Within DFT-PBEsol, potassium tetratitanate (K₂Ti₄O₉) (space group C2/m) (under uniaxial strain of -2.4% in the [010] direction) is found to have an average volume per atom of 13.1 Å3/atom.
Within SCAN+rVV10, calcium oxide (CaO) (space group Pm3̄m) (at 6 gigapascals) is found to have an average volume per atom of 11.7 Å3/atom. Experimentally, CaO (Fm-3m) at ambient pressure has a volume of 13.92 Å³/atom (298 K, diffraction).
PtMoO4 (space group P2/c) was studied in DFT-r2SCAN, where its average volume per atom equals 11.2 Å3/atom.
CsCaSbCl₆ (space group P312) was studied in DFT-PBEsol, where its average volume per atom equals 35.5 Å3/atom.
CuAl2-type Ta₂Ni was studied in DFT-PBEsol, where its average volume per atom equals 15.2 Å3/atom. As measured, it has a volume of 15.55 Å³/atom (diffraction).
Co₂Pt₅Pd₃Si₅ (space group R3m) was studied in DFT-r2SCAN, where its average volume per atom equals 15.5 Å3/atom.
TiSn2S2Se4 (space group P3m1) (at 3 GPa) was studied in r2SCAN+rVV10, where its average volume per atom equals 22.2 Å3/atom.
β-WB (space group Cmcm) (+2.4% biaxial strain in the (001) plane) was studied in N12, where its average volume per atom equals 10.7 Å3/atom. Experiment gives unstrained WB (I41/amd) a volume of 10.27 Å³/atom (diffraction).
β-cristobalite silica (space group I4̄2d) ((100)-plane biaxial strain: -2.4%) was studied in SCAN+rVV10, where its average volume per atom equals 13.9 Å3/atom. In experiments on unstrained SiO2 (P3121), the volume is 12.58 Å³/atom (diffraction).
NbSn₂Se₆ (space group C2/m) (at 1 gigapascals) was studied in r2SCAN+D3(BJ), where its average volume per atom equals 24.6 Å3/atom.
Within AM05, Sc₂InS (space group R3̄m) is found to have an average volume per atom of 20.3 Å3/atom.
red lead (Pb₃O₄) (space group Pbam) (under uniaxial strain of -0.5% in the [100] direction) was studied in DFT-r2SCAN, where its average volume per atom equals 17.0 Å3/atom. As measured, unstrained Pb3O4 (P42/mbc) has a volume of 18.20 Å³/atom (293 K, diffraction).